First-principles data

Calculations on stannite Cu2CdSnS4 with PBE0 (remark: doubtful) yield a calculated largest energy gap near the Fermi level of 1.715 eV. In experiments on it, the band gap is 1.29 eV (stannite, direct).
Calculations on the (11-20) surface of Zn2SeTe (R3m) (4.1 Å film) with HSE06 yield an E_vac − E_CBM of 2.82 eV.
With LDA, we obtain for a neutral silicon vacancy (site 7 of 7) in monoclinic Ge2Si7C3 (Cm) (36-atom supercell, elemental reference states) (remark: doubtful: it includes the strain energy of another functional's geometry) a defect formation energy of 3.29 eV.
With PW91, we obtain for a (010) film of PdNiSi2 (about 12 Å thick (on the ordered crystal's own axes), with Pt for the outermost Pd) an average DOS within approximately ±0.2 eV of the Fermi level of 0.478 states/eV per atom.
Calculations on a neutral zirconium vacancy (site 1 of 2) in orthorhombic Zr3GeO8 (Cmmm) (24-atom supercell) with optB88-vdW yield a calculated largest energy gap near the Fermi level of 2.579 eV and a calculated energy gap between occupied and unoccupied states of 0.318 eV.
Calculations on Ti2CN (R-3m) with PBEsol yield an average DOS within approximately ±0.2 eV of the Fermi level of 0.325 states/eV per atom and an average v_F of 6.091 10⁵ m/s.
Calculations on a (100)-oriented monoclinic ordered Hf0.5Ti0.5O2 surface (C2) (film 7.3 angstroms in thickness) with PBEsol yield a valence band maximum below the vacuum level of 7.69 eV.
Calculations on a 2D sheet of hexagonal InS (P63/mmc) (N = 4 layers) with RPBE+D3(BJ) yield a valence band maximum below the vacuum level of 5.98 eV.
Calculations on inverse perovskite Ba3PbO (Pm-3m) with MACE-MPA-0 (machine-learned potential) yield a cell volume per atom of 33.9 Å3/atom. As measured, it has a volume of 32.54 Å³/atom (diffraction).
Calculations on a (010)-oriented orthorhombic Sr2PdO3 surface (Immm) (film 7.9 angstroms in thickness) with HSE06 yield an E_vac − E_CBM of 2.66 eV.
With PBE, we obtain for a neutral N vacancy (site 1 of 4) in Ti5Nb2N7 (C2/m) (42-atom cell) an average DOS within approximately ±0.4 eV of the Fermi level of 0.438 states/eV per atom.
With r²SCAN+rVV10, we obtain for a (010)-oriented orthorhombic V3Ga surface (Cmmm) (film 8.3 angstroms in thickness) an average DOS within approximately ±0.2 eV of the Fermi level of 0.933 states/eV per atom.
With PBEsol, we obtain for a neutral As-on-Sb antisite (next to 2 Al and 2 B) in BAlSbAs (P1) (48-atom cell) a calculated energy gap between occupied and unoccupied states of 0.129 eV.
Calculations on a neutral aluminum self-interstitial in S-MgCuAl2 (32-atom supercell, elemental reference states) with WC (remark: doubtful: it includes the strain energy of another functional's geometry) yield a defect formation energy of 2.07 eV.
Calculations on tetragonal WMoGeSi3 (P4mm) with r2SCAN yield a lattice parameter a of 3.237 Å and a cell length c of 7.911 Å.
Calculations on ilmenite-type MgGeO3 (R-3) with revPBE+D3 yield a cell volume per atom of 10.0 Å3/atom. Experiment gives MgGeO3 (R-3) a volume of 9.67 Å³/atom (diffraction).
With SevenNet-l3i5+D3(BJ) (machine-learned potential), we obtain for a sheet of MgSn3O4 (Pmm2) (1 layer) an E_f of -1.50 eV atom⁻¹.
With r2SCAN, we obtain for a (100)-oriented FeB-type TiSi surface (film 9.8 angstroms in thickness) (remark: doubtful: it includes the strain energy of another functional's geometry) a surface energy γ of 2.44 J m⁻².
With PBE, we obtain for a (100)-oriented monoclinic ZrTiGeSi3 surface (C2) (film 4.3 angstroms in thickness) an average DOS within approximately ±0.2 eV of the Fermi level of 0.524 states/eV per atom.
Calculations on orthorhombic In2Ga2P3As (Pmm2) with PBEsol yield a lattice parameter a of 4.020 Å, a b of 8.068 Å and a cell length c of 5.741 Å.
Calculations on aluminum on the silicon site in willemite-II Si3N4 (1-in-24 replacement) with PBEsol yield an energy of substitution of 1.25 eV.
Calculations on MgZn2O3 (Cmc21) with PBEsol+U yield a CBM effective mass of 0.25 m_e.
Calculations on a (100)-oriented tetragonal InGaAl2N4 surface (I-4) (film 4.5 angstroms in thickness) with LDA yield a valence band maximum below the vacuum level of 4.53 eV.
Calculations on silicon on the phosphorus site (site 1 of 2) in a sheet of AgP2BiS6 (1-in-6 replacement) with PBEsol yield a work function Φ of 6.10 eV.